First-principles data

When ScAl2Ge2 (space group P-3m1) is calculated with PBEsol, the volume is 19 A^3/atom.
When double perovskite tricalcium tungstate is calculated with the study of doping limits (r²SCAN, against HSE06's band edges), the n-type dopability limit below the conduction-band minimum (CBM) is 0.27 eV and the p-type pinning level E_pin − E_VBM is 1.59 eV.
When ordered MnSb0.25As0.75 (space group P-6m2) is calculated with r²SCAN+rVV10, the volume is 18 A^3/atom.
We ran r²SCAN+rVV10 on Ba3GeCl2 (space group C2/m) and found that its formation energy from the elements is -1.8 eV/atom.
When orthorhombic ZnSnN2 (space group Pna21) is calculated with HSE06, the theoretical smallest direct gap is 1.41 eV, the theoretical band gap with SOC is 1.41 eV, the D_calc is 6.55 g/cm3 and the energy above the convex hull of competing phases is 26 meV atom⁻¹.
We ran r2SCAN on Cu2SiSe3 (space group Imm2) and found that its formation energy from the elements is -0.3 eV/atom.
When the (110) facet of Cu2MgO4 (space group I4_1/a) is calculated with r2SCAN (remark: may be polar), the surface energy σ is 1.5 J m-2.
When a neutral vacant nitrogen site in ZrTi4TaN8 (space group Amm2) (nitrogen chemical potential at its upper limit) is calculated with r2SCAN, the defect formation energy is 2.4 eV.
We ran RPBE on L21 CeCu2In (compare: mixture) and found that its GGA-RPBE atomic volume is 20.04 A^3/atom, its RPBE enthalpy of formation ΔHf at 0 K is -0.261 eV/atom and its largest magnetic moment on any atom in GGA-RPBE is 0.54 μ_B. In the lab, CeCu2In (Fm-3m) shows a volume of 19.57 Å³/atom (diffraction).
We ran r²SCAN+rVV10 on K3Mg2F7 (space group I4/mmm) and found that its D_calc is 3.04 g/cm3, its energy above the convex hull of competing phases is 0 meV atom⁻¹ and its cohesive energy is 4.57 eV/atom.
We ran r2SCAN on the (20-1) surface of Sr2(O2)F2 (space group C2/m) and found that its surface energy σ is 0.3 J m-2.
We ran HSE06 on chalcopyrite BeGeP2 and found that its theoretical smallest direct gap is 1.90 eV, its D_calc is 3.43 g/cm3 and its energy above the convex hull of competing phases is -39 meV atom⁻¹.
We ran r2SCAN on the (101) facet of TiSb2 (titanium diantimonide) (space group I4/mcm) and found that its work function Φ is 4.3 eV.
We ran r²SCAN+rVV10 on the (010) facet of In31HfTe16S32 (space group P1) (remark: may be polar) and found that its surface energy σ is 0.5 J m-2.
When Li2Ni3MnO6 (space group C2) is calculated with r²SCAN+U, the max. atomic moment is 2.73 μ_B, the magnetization is 0.11 T and the energetic preference for ferromagnetism over the lowest-lying alternative ordering is -43 meV per magnetic atom.
We ran r²SCAN+rVV10 on Ba3Bi2Se6 (space group C2/m) and found that its volume is 33 A^3/atom.